First-principles data

Crystal	Space group	Case	Method	Volume [Å³/atom]	experimental value
SrNb2Se4	P212121	-	DFT-r2SCAN	24.1	-
BaLa2Fe2O7	P42/mnm	-	r²SCAN+U	13.5	-
Mo$_{2}$O$_{6}$Sc	P2$_{1}$, monoclinic	-	r²SCAN+U	11.6	-
Br$_{8}$Cl$_{16}$Cs$_{7}$LiPt$_{4}$	Cmm2, orthorhombic	-	HSEsol	31.0	-
calcium nitride (Ca$_{3}$N$_{2}$)	P-1, triclinic	-	DFT-r2SCAN	18.5	-
Hf2NbWC4	Pmmn	-	DFT-r2SCAN	11.5	-
cubic germanium telluride	Fm-3m, cubic	-	rev-vdW-DF2	26.8	volume 27.16 Å³/atom (diffraction)
full-Heusler Co$_{2}$SiTi	-	spin-paired calculation	DFT-r2SCAN	11.4	-
Bi$_{2}$Sb$_{2}$Sr$_{5}$	Cmce, orthorhombic	-	r²SCAN+rVV10	36.1	-
Co4Pt23	P-31m	-	DFT-r2SCAN	14.8	-
bismuth-II	-	-	r²SCAN+rVV10	33.2	Bi (R-3m): volume 35.07 Å³/atom (78 K, diffraction)
AsGeO$_{7}$Sb	P-1, triclinic	-	r²SCAN+rVV10	14.1	-
AgBiCr$_{4}$O$_{14}$	I4, tetragonal	-	DFT-r2SCAN	14.7	volume 14.67 Å³/atom (diffraction)
Mn5Co3B32	P2/m	-	DFT-r2SCAN	7.2	-
Al$_{2}$Ni$_{2}$PtSi	P-3m1, trigonal	-	DFT-r2SCAN	12.5	-
YSc2AlO6	Cmc21	-	DFT-r2SCAN	11.6	-
Cu2HgSnSe3S	Cm	-	DFT-r2SCAN	23.8	-
F$_{8}$O$_{5}$Sc$_{6}$	Cm, monoclinic	-	r²SCAN+rVV10	16.2	-
Sr3AcO3N	Immm	-	PBE0	18.3	-
Sr4Ru4O11	Pm	-	DFT-r2SCAN	12.8	-
NbNi$_{6}$Si	Pm-3m, cubic	-	DFT-r2SCAN	11.2	-
KCuZnTiSe3S	Ama2	-	DFT-r2SCAN	26.0	-
Ag$_{2}$Ir$_{4}$KSc$_{5}$	P4/mmm, tetragonal	-	DFT-r2SCAN	18.8	-
KMoPb$_{14}$S$_{16}$	I4/mmm, tetragonal	-	r²SCAN+rVV10	25.8	-
thallium pyrovanadate (Tl$_{4}$V$_{2}$O$_{7}$)	P-3m1, trigonal	-	DFT-r2SCAN	18.3	volume 18.17 Å³/atom (293 K, diffraction)
Mg$_{4}$O$_{16}$TeW$_{3}$	C2, monoclinic	-	DFT-HSE06	12.7	-
fluorite-type magnesium fluoride	-	-	DFT-r2SCAN	9.9	MgF2 (P42/mnm): volume 10.73 Å³/atom (diffraction)
Au2ScInO4	P-3m1	-	DFT-HSE06	14.3	-
Hf$_{8}$In$_{4}$N$_{5}$	P-6m2, hexagonal	-	DFT-r2SCAN	16.1	-
Ag$_{2}$CuGaS$_{4}$	I-42m, tetragonal	-	DFT-r2SCAN	20.6	-
lithiated spinel lithium cobalt oxide	-	-	DFT-r2SCAN	7.9	LiCoO2 (R-3m): volume 8.06 Å³/atom (diffraction)
AsCdK	P4/nmm, tetragonal	-	r²SCAN+rVV10	26.9	-